First-principles data

## tetragonal hafnium vanadium oxide (HfVO4) (#113), (100) facet, film thickness 7.0 Å
WC results
magnetic moment per atom: 0.2 Bohr magnetons per atom

## monoclinic sodium ruthenium iridium oxide (Na4RuIrO6) (#5)
PBEsol results
magnetic moment per atom: 0.2 Bohr magnetons per atom

## monoclinic RhCo intermetallic (#12), (001) facet, film thickness 11.8 Å
r2SCAN results
magnetic moment per atom: 1.4 Bohr magnetons per atom

## rhombohedral lithium iron(III) oxide (#166), (11-20) facet, film thickness 5.6 Å
r2SCAN results
magnetic moment per atom: 1.1 Bohr magnetons per atom

## hexagonal FeCo2 intermetallic (#187), (11-20) facet, film thickness 7.3 Å
PBEsol results
magnetic moment per atom: 2.1 Bohr magnetons per atom

## trigonal manganese iron telluride (MnFeTe2) (#164)
AM05 results
magnetic moment per atom: 1.2 Bohr magnetons per atom

## tetragonal sodium iron cadmium arsenide (Na2FeCdAs2) (#115)
PBEsol results
magnetic moment per atom: 0.6 Bohr magnetons per atom

## monoclinic PtNi2 intermetallic (#11)
PBE results
magnetic moment per atom: 0.6 Bohr magnetons per atom

## bcc iron (#229)
LDA results
magnetic moment per atom: 2.0 Bohr magnetons per atom
measured: saturation moment per atom 2.22 μB (magnetization)

## rhombohedral iron platinum (#166)
PBEsol results
magnetic moment per atom: 1.6 Bohr magnetons per atom
measured: FePt (P4/mmm): net moment 1.7 μB/atom

## orthorhombic PtPdNi2 intermetallic (#47), (110) facet, film thickness 6.5 Å
LDA results
magnetic moment per atom: 0.6 Bohr magnetons per atom

## titanium dioxide, film, in (001) orientation,, ca. 9 Å thick, outermost oxygen exchanged for selenium
PBE results
magnetic moment per atom: 0.1 Bohr magnetons per atom

## tetragonal FeCo2Ni2 intermetallic (#139), (110) facet, film thickness 7.0 Å
PBE results
magnetic moment per atom: 1.5 Bohr magnetons per atom

## monoclinic CoNiCu intermetallic (#12)
LDA results
magnetic moment per atom: 0.7 Bohr magnetons per atom

## orthorhombic Sr2SbVO6 (#38)
r2SCAN results
magnetic moment per atom: 0.1 Bohr magnetons per atom

## tetragonal strontium barium iridium oxide (SrBaIrO4) (#107)
SCAN results
remark: doubtful
magnetic moment per atom: 0.1 Bohr magnetons per atom

## tetragonal CoCuAl2 intermetallic (#123), (110) facet, film thickness 4.0 Å
r2SCAN results
magnetic moment per atom: 0.3 Bohr magnetons per atom

## FeCoPt2 (Pmmm)
PBEsol results
magnetic moment per atom: 1.4 Bohr magnetons per atom

## cupric oxide, film, in (101) orientation,, ca. 8 Å thick, outermost oxygen exchanged for selenium
r2SCAN results
magnetic moment per atom: 0.1 Bohr magnetons per atom

## rhombohedral Bi2MnSe2Te2 (#166), two-dimensional structure, number of layers: 1
LDA results
magnetic moment per atom: 0.7 Bohr magnetons per atom

## Fe2B (I4/mcm)
LDA results
magnetic moment per atom: 0.7 Bohr magnetons per atom
measured: saturation moment per atom 1.27 μB (extrapolated to 0 K)

## ilmenite-type NiMnO3
WC results
remark: not the ground state
magnetic moment per atom: 1.0 Bohr magnetons per atom
measured: saturation moment per atom 0.14 μB (ilmenite, approximate, per formula unit)

## TiSiCSn (P3m1)
revPBE results
magnetic moment per atom: 0.3 Bohr magnetons per atom

## orthorhombic MnFePdNi5 intermetallic (#38)
PBEsol results
magnetic moment per atom: 1.2 Bohr magnetons per atom